With PBEsol, we obtain for PtRhCu2 (space group No. 160) a volume of 13.0 Å³ per atom. With r²SCAN, we obtain for AlCu (space group No. 227) (remark: doubtful) a density of states within about 0.4 eV of the Fermi level of 0.319 states/eV per atom. With PBE, we obtain for YCuZn (space group No. 44) a density of 6.316 g/cm³, a mean distance to the nearest neighbour of 2.690 Å, a lattice constant a of 4.390 Å, a lattice constant b of 7.050 Å, a lattice constant c of 7.401 Å and a mean distance from the Y site to its 14 nearest neighbours of 3.163 Å. With PBE+D3(BJ), we obtain for BeCl2 (space group No. 164) (+0.8% strain applied along the [1-100] axis) a lattice constant a of 3.249 Å, a density of 2.540 g/cm³, a mean distance to the nearest neighbour of 2.242 Å, a shortest distance from Cl to its first shell of neighbours of 2.242 Å, a longest distance from Cl to its first shell of neighbours of 2.271 Å and a mean transverse strain of -0.223 %. In the lab, unstrained BeCl2 (orthorhombic, Ibam) shows a density of 1.899 g/cm³ (298 K). With PBEsol, we obtain for stishovite (SiO2) (space group P42/mnm) a mean electron mass of 0.44 electron masses. As measured, SiO2 (amorphous) has an electron mass of 0.5 m_e (film, tunnelling effective mass, thermally grown thin oxide, Fowler-Nordheim tunnelling). Calculations on Cu2CrF5 (space group C2/c) with PBE+U yield a volume of 12.5 Å³ per atom. Calculations on WZ InP with LDA yield a volume of 24.7 Å³ per atom. When InP (F-43m) is measured, the volume is 25.41 Å³/atom (diffraction). With PBE, we obtain for Ti4CdSnC2 (space group No. 187) an energy of formation of -0.71 eV per atom. Calculations on RbBa2PCl2 (space group No. 187) with PET-OMat-S (machine-learned potential) yield a shear modulus (Hill average) of 9.90 GPa, a Young's modulus (Hill average) of 25.96 GPa, an elastic constant C11 of 38.74 GPa, an elastic constant C12 of 20.26 GPa, an elastic constant C13 of 10.99 GPa and an elastic constant C33 of 43.80 GPa. With PBEsol, we obtain for VPtTe4 (space group No. 10) a density of states within about 0.2 eV of the Fermi level of 0.597 states/eV per atom, a spin polarisation near the Fermi level of 47.33 % and a largest spin moment on one atom of 1.564 μB. Calculations on Zn3Bi2 (space group No. 224) with PBEsol (remark: doubtful) yield a density of states within about 0.2 eV of the Fermi level of 0.282 states/eV per atom. Calculations on MgMn7O12 (space group No. 148) with PBE+U yield an energy of formation of -2.01 eV per atom. With PBE, we obtain for AgLi2F3 (space group I4/mmm) a density of 4.051 g/cm³, a mean distance to the nearest neighbour of 2.010 Å, a lattice constant a of 3.352 Å, a lattice constant c of 13.04 Å and a mean distance from the Ag site to its 6 nearest neighbours of 2.378 Å. With PBEsol, we obtain for rock-salt ScS (space group Fm-3m) a volume of 17.0 Å³ per atom. When it is measured, the volume is 17.23 Å³/atom (diffraction). Calculations on alpha-WP2 (+3% strain applied along the [010] axis) with PBEsol yield a theoretical band gap of 0.00 eV. As measured, unstrained WP2 (Cmc21) has a band gap of 0 eV (a metal, no gap). Calculations on ordered Ge0.75Si0.25 (space group No. 115) with PBEsol yield an elastic Debye temperature of 398.1 K. With PBEsol, we obtain for SrHfBi2Sb2 (space group No. 39) ((100) biaxial strain, ε = +1.5%) (remark: doubtful) an energy relative to the unstrained cell of 4.242 meV/atom. With MS2, we obtain for RuAl (space group R-3m) a volume of 13.8 Å³ per atom. Experimentally, RuAl (Pm-3m) has a volume of 13.39 Å³/atom (diffraction). With MACE-MPA-0 (machine-learned potential), we obtain for HfO2 (space group No. 205) a shear modulus (Hill average) of 104.7 GPa, a Young's modulus (Hill average) of 273.9 GPa, an elastic constant C11 of 413.3 GPa, an elastic constant C12 of 149.7 GPa, an elastic constant C44 of 89.73 GPa and a Poisson's ratio (Hill average) of 0.308. In experiments on HfO2 (P21/c), the shear modulus is 109.2 GPa (powder, sonic resonance at room temperature). In experiments on HfO2 (monoclinic, P21/c), the Young's modulus is 240 GPa (298 K). In experiments on HfO2 (phase not stated), the Poisson's ratio is 0.2. Calculations on GeBiSbTe4 (space group No. 119) with AM05 yield a volume of 31.7 Å³ per atom. With GFN1-xTB (tight binding), we obtain for a free-standing 2D crystal of PtS2 (remark: without LO-TO splitting) a top optical phonon of 325 cm⁻¹. Calculations on ordered Hf0.25Zr0.75O2 (space group No. 47) with PBE yield a longest distance from O to its first shell of neighbours of 2.211 Å. With PBE+D3(BJ), we obtain for ZrSe2 (space group No. 164) (-2% strain applied along the [1-100] axis) a lowest optical phonon at the zone centre (negative if imaginary) of 103.6 cm⁻¹. Calculations on hcp Pt with PET-MAD-S 1.6 (machine-learned potential) yield a volume of 15.5 Å³ per atom. When Pt (Fm-3m) is measured, the volume is 15.08 Å³/atom (diffraction).